Simulation summary

Compound & Functional & Density ρ [g cm⁻³] & Mean distance to the closest neighbouring atom [angstrom] & Lattice constant a [angstrom] & Average distance from the Li site to its 6 nearest neighbors [angstrom] & measured \\
\hline
spinel-type Li2MoO4 & PBEsol & 3.902 & 1.875 & 8.395 & 2.123 & a = 8.45 Å (powder XRD); Li2MoO4 (R-3): density = 3.03 g/cm³ (single crystal) \\